bismuth monoxide (space group R-3m, no. 166)
functional: r2SCAN+rVV10
ρ: 9.45 g/cm^3
E_hull (compound itself excluded from the hull): 195 meV atom⁻¹
energy of cohesion: 3.62 eV/atom
density of states at the Fermi level: 0.16 per eV per atom

Co2AlGe2 (space group P-3m1), compare: mixture
functional: PBEsol against the same mixture
PBEsol energy relative to the mixture of competing phases: -3 meV atom⁻¹

KHoS2 (space group P6_3/mmc, no. 194)
functional: r2SCAN+rVV10
V/N: 25.1 Å^3/atom
expt.: KHoS2 (R-3m): volume = 25.39 Å³/atom (303 K, diffraction)

TlLaCd3Se5 (space group P3m1, no. 156)
functional: r2SCAN+rVV10
V/N: 29.8 Å^3/atom

LaMgPt (space group P-62m, no. 189)
functional: r2SCAN
ρ: 8.43 g/cm^3
E_hull (compound itself excluded from the hull): -33 meV atom⁻¹
energy of cohesion: 4.73 eV/atom
density of states at the Fermi level: 0.79 per eV per atom

SrInPbH (space group P3m1, no. 156)
functional: r2SCAN
ρ: 6.66 g/cm^3
E_hull (compound itself excluded from the hull): 58 meV atom⁻¹
energy of cohesion: 2.77 eV/atom

Ag2Bi2SeS3 (space group Imm2, no. 44)
functional: HSE06
computed smallest valence-to-conduction band separation at the same k-point: 0.90 eV
ρ: 7.04 g/cm^3
E_hull (compound itself excluded from the hull): 44 meV atom⁻¹

C15 YIr2
functional: PBEsol
λ × mean-squared phonon energy: 57 meV²
Allen–Dynes logarithmic average frequency: 11.7 meV

K2MgPd2 (space group P2_1/m, no. 11)
functional: r2SCAN
net magnetization: 0.00 μB per atom

TmHg4Tl3 (space group Im-3m, no. 229)
functional: r2SCAN
ρ: 12.65 g/cm^3
density of states at the Fermi level: 0.524 per eV per atom

CaInSe (space group P4/nmm, no. 129)
functional: r2SCAN+rVV10, for the best-conducting or the mean polarisation
Epl of the lowest plasmon mode (best-conducting or average polarization): 4.88 eV

ScSCl (space group P2_1/m, no. 11)
functional: rev-vdW-DF2
enthalpy of formation: -2.11 eV/atom